DFT results

r2SCAN predicts that Ir1 Ni1 Pt1 Si3 (Pm) has a formation energy of -0.54 eV/atom.

r2SCAN gives Ga1 Mn6 Sn5 Zr1 (P-6m2) (same cell size and shape as ZrMn6GaPb5) an elastic constant C13 of 19.52 GPa, an elastic constant C33 of 114.3 GPa, an elastic constant C44 of 35.07 GPa, a largest spin moment on one atom of 4.019 μB, a Poisson's ratio (Hill average) of 0.184 and a longitudinal speed of sound in a polycrystal of 3.849 km/s.

vdW-DF-C09 gives ordered CdPbS0.5Se1.5 (P3m1) a hole mass (harmonic mean over directions) of 0.655 m_e.

PBEsol gives Ba1 Bi1 Li1 (P63/mmc) a density of 6.090 g/cm³, a mean distance to the nearest neighbour of 3.129 Å, a lattice constant a of 4.972 Å, a lattice constant c of 8.998 Å and a mean distance from the Li site to its 3 nearest neighbours of 2.870 Å. Experimentally, it has a = 4.992 Å (single crystal, 200 K, single-crystal X-ray diffraction).

PBEsol predicts that Ba2 Cd1 O6 Se1 (Fm-3m) has a bulk modulus of 128 GPa.

PET-OMat-S (machine-learned potential) gives NbRu2In (Fm-3m) a shear modulus (Hill average) of 95.50 GPa, a Young's modulus (Hill average) of 248.1 GPa, an elastic constant C11 of 322.1 GPa, an elastic constant C12 of 147.5 GPa, an elastic constant C44 of 101.4 GPa and a Poisson's ratio (Hill average) of 0.299.

WC predicts that Co3 Cu1 Nb2 (R-3m) has a calculated band gap of 0.00 eV.

HSE06 gives a 2D form of Cr1 P1 S4 a net magnetic moment of 0.50 μB/atom.

PBEsol predicts that Ag3 Ni5 (Fmmm) (uniaxially strained by -2.4% along [100]) has a density of states within about 0.2 eV of the Fermi level of 1.398 states/eV per atom, a spin polarisation near the Fermi level of -64.31 %, a largest spin moment on one atom of 0.471 μB, an energy relative to the unstrained cell of 4.532 meV/atom and a uniaxial stress, positive in tension of -5.064 GPa.

sX-LDA predicts that Ca1 Fe1 O6 Sc2 (R-3) has a net magnetic moment of 0.20 μB/atom.

rev-vdW-DF2 gives Pt2 S2 Se4 Ta1 (P3m1) a volume of 21.1 Å³/atom.

PBEsol gives In1 Ni2 (Pnma) (uniaxially strained by +1.5% along [001]) a volume of 13.4 Å³/atom. When unstrained In1 Ni2 (P63/mmc) is measured, the volume is 12.97 Å³/atom (diffraction).

r²SCAN+rVV10 predicts that ordered GeS0.5Se0.5 (Pmn21) (+0.8% (010) biaxial strain) has a volume of 22.6 Å³/atom.

OFR2 predicts that Fe4 In1 Ti1 (F-43m) (+2.4% (111) biaxial strain) (remark: doubtful) has a net magnetic moment of 1.09 μB/atom.

r²SCAN+D3(BJ) predicts that C8H18As2O4 (C2/m) (at a pressure of 4 GPa) has a calculated band gap of 4.33 eV.

r²SCAN+rVV10 predicts that C14H12CoN2O10 (P-1) (at 4 GPa) has a longest distance from Co to its first shell of neighbours of 2.074 Å and a change in volume of -12.12 %.

TASK gives CTe2 (P42/mnm) a mean electron effective mass of 0.85 m_e.

r2SCAN gives Zr3Pt2NiGe3 (P3m1) (-0.5% biaxial strain in the (11-20) plane) a volume of 18.6 Å³/atom.

MACE-MPA-0 (machine-learned potential) predicts that Co2 Ir1 Ti3 (P-3m1) has an elastic constant C44 of 28.64 GPa, a Poisson's ratio (Hill average) of 0.401, a longitudinal speed of sound in a polycrystal of 5.066 km/s, a transverse speed of sound in a polycrystal of 2.058 km/s and an elastic Debye temperature of 287.9 K.

GAM predicts that ordered Hf0.5Zr0.5Fe2 (F-43m) (uniaxially strained by -2% along [001]) has a net magnetic moment of 1.21 μB/atom.

r²SCAN+rVV10 gives La5 Pb3 Zn1 (P63/mcm) (-0.8% (0001) biaxial strain) a density of states within about 0.4 eV of the Fermi level of 1.020 states/eV per atom, an energy relative to the unstrained cell of 1.507 meV/atom and a mean in-plane stress, positive in tension of -0.961 GPa.

rev-vdW-DF2 predicts that Sb8 Te3 (R-3m) has a volume of 31.9 Å³/atom.

MACE-MPA-0 (machine-learned potential) gives Co4 Eu1 Sb3 (P4/mmm) a volume of 18.9 Å³/atom.

r2SCAN predicts that Ni1 Pt1 (R-3m) (AFM, alternating (10-11) planes) has a net magnetic moment of 0.00 μB/atom. In experiments on Ni0.5Pt0.5 (alloy, Fm-3m), the saturation moment per atom is 0.22 μB (average moment per atom).

PBEsol predicts that Mn2Ge (P63/mmc) (+2.25% biaxial strain in the (0001) plane, other dimensions held) has a mean distance to the nearest neighbour of 2.448 Å, a shortest distance from Mn to its first shell of neighbours of 2.427 Å and a longest distance from Mn to its first shell of neighbours of 2.728 Å.

r2SCAN predicts that Ba3MoSe6 (C2/m) has a density of states within about 0.2 eV of the Fermi level of 0.322 states/eV per atom.

SCAN gives O1 S2 Sc2 (P4/nmm) ((001) plane strained biaxially by +3.6%, remaining dimensions unchanged) a calculated smallest direct gap of 0.541 eV.

LDA gives Mn1 N1 (I4/mmm) (+2% (001) biaxial strain) a mean in-plane stress, positive in tension of 10.06 GPa.

HSE06 predicts that ordered ZnS0.5Se0.25Te0.25 (Ama2) has an energy relative to the I-42m order of 9.812 meV/atom.

r²SCAN+D3(BJ) predicts that C6H8N2O2S (P21/c) (remark: doubtful: it includes the strain energy of another functional's geometry) has a formation energy of -0.32 eV/atom.

r2SCAN predicts that Hg2Zn3S2Se3 (Imm2) has a calculated smallest direct gap of 0.521 eV.

r2SCAN gives ordered Mg0.375Cd0.25Zn0.375O (Cm) a mean electron effective mass of 0.27 m_e.